DFT results

SnSi5Ge6 (No. 25)
functional: GFN1-xTB (tight binding)
remark: without LO-TO splitting
highest zone-center phonon: 346 cm-1

trigonal selenium (No. 154), (0001)-plane biaxial strain: -0.8%
functional: PBE+D3(BJ)
remark: without LO-TO splitting
highest zone-center phonon: 201 cm-1
experiment: unstrained Se (trigonal, P3121): highest zone-centre phonon = 233 cm⁻¹ (vibrational spectroscopy)

3C-SiC (F-43m), +2.4% uniaxial strain along [001], other dimensions held
functional: GFN1-xTB (tight binding)
remark: without LO-TO splitting
highest zone-center phonon: 663 cm-1
experiment: unstrained SiC (3C (zinc blende), F-43m): highest zone-centre phonon = 797.5 cm⁻¹ (292 K, FTIR reflectance)

β-Sn (I41/amd), +2% biaxial strain in the (001) plane
functional: PET-MAD-S 1.6 (machine-learned potential)
remark: without LO-TO splitting
highest zone-center phonon: 102 cm-1
experiment: unstrained Sn (beta-Sn, body-centred tetragonal, I41/amd): highest zone-centre phonon = 125.1 cm⁻¹ (300 K, Raman scattering)

ReSTe (No. 187)
functional: PBE+D3(BJ)
remark: without LO-TO splitting
highest zone-center phonon: 365 cm-1

Ba3Ge2 (No. 96)
functional: PET-OMAD-S (machine-learned potential)
remark: without LO-TO splitting
highest zone-center phonon: 192 cm-1

Cr3Ge2 (No. 187)
functional: r2SCAN
remark: without LO-TO splitting
highest zone-center phonon: 378 cm-1

rutile MgF2 (P42/mnm), +1.6% biaxial strain in the (001) plane, other dimensions held
functional: PBE
remark: without LO-TO splitting
highest zone-center phonon: 469 cm-1
experiment: unstrained MgF2 (rutile, P42/mnm): highest zone-centre phonon = 511.2 cm⁻¹ (single crystal, 300 K, Raman spectroscopy)